Calculated properties

Within r2SCAN meta-GGA, Pb2FeNbO6 [Fm-3m] (at 5 GPa) is found to have a computed energy band gap of 0.87 eV. Experimentally, PbFe0.5Nb0.5O3 (perovskite, Cm) at ambient pressure has a band gap of 2.67 eV (ceramic). SnSi<sub>4</sub>Ge<sub>5</sub> [Imm2, no. 44] was studied in DFT-LDA (remark: doubtful: it includes the strain energy of another functional's geometry), where its E<sub>f</sub> equals 0.04 eV atom⁻¹. Within GGA-PBEsol, NbTiV<sub>2</sub>Si<sub>4</sub> [Pmmm, no. 47] is found to have a ρ of 5.386 g/cc, a nearest-neighbor distance averaged over all atoms of 2.493 Å, an a of 3.411 Å, a b-axis lattice constant of 4.304 Å, a lattice constant c of 7.453 Å and a mean distance d<sub>avg</sub> of the 12 nearest atoms from the Nb site of 2.750 Å. RhCo [P-6m2, no. 187] ((0001) in-plane biaxial strain of +2%) was studied in DFT-LDA, where its D(E) averaged from about 0.2 eV below to about 0.2 eV above E<sub>F</sub> equals 1.146 states/eV per atom, its Fermi-surface average of v<sub>F</sub> equals 3.429 10⁵ m/s, its DOS spin polarization near E<sub>F</sub> equals -9.20 % and its largest on-site spin moment equals 1.879 Bohr magnetons. Within HSEsol, BiAgO<sub>2</sub> [R-3m, no. 166] is found to have a computed energy band gap of 1.77 eV. Within SevenNet-l3i5 (machine-learned potential), GaAl3O6 [R3] (-2.4% biaxial strain in the (0001) plane) is found to have a mean atomic volume of 8.7 Å^3/atom. Within PET-OMat-S (machine-learned potential), Mo2CoNiSi2 [R-3m] (remark: without LO-TO splitting) is found to have a top zone-centre optical mode of 289 cm⁻¹. Within GW (G₀W₀@PBE), Ga<sub>2</sub>CS [R3m, no. 160] (ε_[0001] = +2%, uniaxial) is found to have a computed energy band gap of 1.43 eV. Na<sub>2</sub>Cu<sub>4</sub>S<sub>3</sub> [C2/m, no. 12] ((010) plane strained biaxially by +2.4%, remaining dimensions unchanged) was studied in r2SCAN meta-GGA, where its strain energy equals 6.948 meV/atom and its mean biaxial stress (tension positive) equals 2.618 GPa. Within r2SCAN meta-GGA, LuFe<sub>3</sub>B<sub>4</sub>O<sub>12</sub> [R32, no. 155] is found to have a largest on-site spin moment of 4.200 Bohr magnetons. Within r2SCAN meta-GGA, MgZnO<sub>2</sub> [C2/m, no. 12] is found to have a computed lowest direct bandgap of 3.104 eV. In experiments on MgZnO2 (alloy, P63mc), the band gap is 4.5 eV (film). Within r2SCAN meta-GGA, Tl<sub>2</sub>PdFeF<sub>7</sub> [Imma, no. 74] is found to have a total magnetic moment per atom of 0.27 μB/atom. nickel germanide (NiGe) [Pm-3m, no. 221] was studied in DFT-LDA, where its D(E) averaged from about 0.2 eV below to about 0.2 eV above E<sub>F</sub> equals 0.455 states/eV per atom, its Fermi-surface average of v<sub>F</sub> equals 6.899 10⁵ m/s, its polycrystalline shear modulus in the Voigt-Reuss-Hill approximation equals 11.65 GPa, its VRH-averaged elastic modulus E equals 34.17 GPa, its c<sub>11</sub> equals 189.4 GPa and its c<sub>12</sub> equals 156.4 GPa. hafnium germanate (HfGeO<sub>4</sub>) [P2/c, no. 13] was studied in GGA-PBEsol, where its mean distance d<sub>avg</sub> of the 6 nearest atoms from the Ge site equals 1.926 Å. Within GGA-PBE, VNbN<sub>2</sub> [P-6m2, no. 187] is found to have an electronic DOS g(E<sub>F</sub>) of 0.304 states/eV per atom and a Fermi-surface average of v<sub>F</sub> of 3.167 10⁵ m/s. Within MACE-MPA-0 (machine-learned potential), La3Ti2AlO9 [P4/mmm] is found to have a mean atomic volume of 12.0 Å^3/atom.